Computed values

Experiment gives InTe (Fm-3m) a volume of 29.22 Å³/atom (diffraction).
Q: What does DFT-LDA give for InTe in P6₃/mmc?
A: The volume is 33.9 Å³/atom.